Simulation summary

At the RPA, on RPBE's structures level, the (001) face of monoclinic NiRhBi$_{4}$ (space group P2$_{1}$/c) shows an OH adsorption energy (RPA) of 0.53 eV, an oxygen adsorption energy in the random phase approximation of 1.24 eV and an E$_{ads}$(O) − E$_{ads}$(OH) (RPA) of 0.71 eV.
At the r2SCAN level, orthorhombic CuGe$_{2}$ (space group Cmcm) shows an average volume per atom of 19 Å^3/atom.
At the r2SCAN level, tetragonal Fe$_{5}$Sn$_{2}$B (space group I4/mcm) shows a maximum local magnetic moment of 2.59 Bohr magnetons, a magnetisation μ$_{0M}$ of 1.32 T, an absolute spin polarisation at the Fermi level of 46 % and a lowest energy among non-FM spin configurations, referenced to FM of 15 meV per magnetic atom.
At the PBEsol level, tetragonal CsV$_{14}$S$_{4}$ (space group P4/mmm) shows a mean surface energy of the equilibrium morphology of 0.61 J/m², a Wulff area ratio A$_{hkl}$/A$_{total}$ for the dominant form of 73 %, a flatness of the Wulff construction of 5.16, an elongation of the Wulff shape of 1, a degree of sphericity of the equilibrium crystal habit of 0.60 and an E$_{f}$ of a 5 nm nanoparticle of -0.381 eV/atom.
At the r2SCAN+rVV10 level, tetragonal Mg$_{2}$InPN$_{4}$ (space group I$\bar{4}$2m) shows a magnetic moment of 0.0 Bohr magnetons per atom.
At the HSE06 level, trigonal MgTiV$_{4}$O$_{9}$ (space group P$\bar{3}$) shows a computed E$_{g}$ of 1.9 eV.
According to HSE06, triclinic CeHf$_{3}$O$_{8}$ (space group P1) has a computed minimum direct band gap of 3.73 eV.
According to r2SCAN, the (11$\bar{2}$0) face of rhombohedral CoMnSnF$_{6}$ (space group R3) has a surface energy σ of 0.4 J/m².
At the PBEsol level, tetragonal Ta$_{3}$Au$_{4}$ (space group I4/mmm) shows a magnetic moment of 0.0 Bohr magnetons per atom.
According to r2SCAN, the (331) surface of Co2HfGe (space group Fm-3m) has an E$_{vac}$ − E$_{F}$ of 4.3 eV.
According to r2SCAN, monoclinic Fe$_{5}$As$_{2}$Te$_{2}$ (space group C2/m) has a mean surface energy of the equilibrium morphology of 0.44 J/m², a Wulff area ratio A$_{hkl}$/A$_{total}$ for the dominant form of 49 %, a flatness of the Wulff construction of 1.49, an elongation of the Wulff shape of 1.91, a degree of sphericity of the equilibrium crystal habit of 0.79 and an E$_{f}$ of a 5 nm nanoparticle of 0.028 eV/atom.
At the r2SCAN level, Mn5Pt6Sb5 (space group I-4) shows a maximum local magnetic moment of 4.26 Bohr magnetons, a magnetisation μ$_{0M}$ of 0.84 T, an absolute spin polarisation at the Fermi level of 3 % and a lowest energy among non-FM spin configurations, referenced to FM of 59 meV per magnetic atom.
According to r2SCAN, the (0001) surface of YGa2Al (space group P-3m1) has an E$_{vac}$ − E$_{F}$ of 3.9 eV.
According to r2SCAN+rVV10, rhombohedral NaTeO$_{3}$ (space group R3) has a volumetric mass density of 5.32 g cm⁻³, a signed distance to the hull of all other phases (positive above) of 91 meV/atom and an E$_{coh}$ per atom of 3.81 eV/atom.
At the r2SCAN level, triclinic V$_{16}$N$_{17}$ (space group P1) (remark: the magnetic order is undecided) shows a magnetic moment of 0.0 Bohr magnetons per atom.
In the lab, Na3BiO4 (P2/c) shows a band gap of 2.61 eV (monoclinic, powder). At the evGW0 level, monoclinic Na$_{3}$BiO$_{4}$ (space group P2/c) shows a computed E$_{g}$ of 3.5 eV.
According to HSE06+D3, orthorhombic Bi$_{3}$B$_{5}$O$_{12}$ (space group Pnma) (spin polarization neglected) has an E$_{f}$ of -2.1 eV/atom.
At the HSE06 level, monoclinic Ba$_{4}$SrH$_{4}$(CN$_{2}$)$_{3}$ (space group C2/m) shows a computed minimum direct band gap of 4.26 eV and a computed electronic band gap E$_{g}$ with SOC included of 3.96 eV.
At the r2SCAN level, the (111) surface of Mg3Pd20Si6 (space group F-43m) (remark: on the MgPd6 side of (111), with the saddle 0.18 eV below the gas) shows a r2SCAN E$_{act}$ for surface dissociation of H$_{2}$ (gas-phase initial state) of 0 eV.
At the r2SCAN+rVV10 level, the (211) face of tetragonal RbZnH$_{2}$ (space group P4/mbm) shows a surface energy σ of 0.2 J/m².
At the r2SCAN+U level, KCr2O4 (space group P21/m) (remark: the magnetic order is undecided) shows a maximum local magnetic moment of 2.15 Bohr magnetons, a magnetisation μ$_{0M}$ of 0.63 T, an absolute spin polarisation at the Fermi level of 100 % and a lowest energy among non-FM spin configurations, referenced to FM of 0.0 meV per magnetic atom.
According to r2SCAN+D4, the (010) face of monoclinic GeSiSe$_{3}$ (space group P2$_{1}$/c) (remark: perhaps lowered by a distortion) has a surface energy σ of 0.2 J/m².
According to r2SCAN, Sr2MgSbO5F (space group Pc) has an average volume per atom of 13 Å^3/atom.
At the r2SCAN level, rhombohedral Y$_{2}$Al$_{2}$C$_{3}$ (space group R$\bar{3}$m) shows a volumetric mass density of 4.55 g cm⁻³, a signed distance to the hull of all other phases (positive above) of -10 meV/atom and an E$_{coh}$ per atom of 5.95 eV/atom.